crystal; symmetry; measured; method; remark; ΔHf [eV atom⁻¹]
orthorhombic RhB₂; Pmmn, No. 59; -; LDA; -; -0.2
tetragonal YCo₂BGe; I4mm, No. 107; -; LDA; -; -0.7
triclinic Ag₂Pd₂AuSn; P1, No. 1; -; r2SCAN+SOC; -; -0.2
B2 CoHf; Pm-3m; formation enthalpy = -0.4923 eV/atom (experimental value quoted from Guo and Kleppa); optPBE-vdW; not the ground state; -0.4
cubic Ca₄Pt; Pm3̄m, No. 221; -; LAK; -; -0.5
MgVN2; R-3m; -; MS1; -; -1.0
tetragonal In₃Sn; I4/mmm, No. 139; -; optB88-vdW; -; 0.0
Sr3CaN2F2; R-3m; -; PET-MAD-S 1.6 (machine-learned potential); -; -2.1